barium strontium sulfide BaSr<sub>3</sub>S<sub>4</sub> (space group Pm-3m) by hybrid DFT (HSE06) => calculated E<sub>gap</sub> 3.23 eV
As4 B1 Ga3 (space group P-43m) by PET-OMat-S (machine-learned potential) => volume 21.0 Å³/atom
TaRe2 (space group P-3m1) by DFT (PBEsol) => calculated E<sub>gap</sub> 0.00 eV
zinc telluride ZnTe by bond-order (force field) => volume 27.4 Å³/atom; vs measured: volume 28.22 Å³/atom (diffraction)
MoP (space group P-6m2) by vdW-DF-C09 => volume 14.4 Å³/atom; vs measured: volume 14.35 Å³/atom (diffraction)
Heusler TiPd<sub>2</sub>Sn (space group Fm-3m) by DFT (PBEsol) => volume 16.2 Å³/atom
wurtzite InN (space group P63mc), +1.2% biaxial strain in the (0001) plane by PBEsol on HSE06 bands + spin-orbit coupling => mean mobility of electrons over crystal directions at 300 K 5108 cm2/V·s, electron mobility at 300 K averaged over directions in the strained plane 5515 cm2/V·s, μ<sub>n</sub> (300 K, normal to strain plane) 4296 cm2/V·s, directionally averaged hole mobility at 300 K 54.56 cm2/V·s, mean in-plane hole mobility at 300 K (plane of strain) 46.05 cm2/V·s, hole drift mobility perpendicular to the plane of strain (T = 300 K) 71.58 cm2/V·s; vs measured: unstrained InN (P63mc): electron mobility 3300 cm²/(V s); unstrained InN (wurtzite, P63mc): hole mobility 30 cm²/(V s) (300 K)
Cl3 F1 K4 (space group Pm-3m) by DFT (PBEsol) => volume 28.0 Å³/atom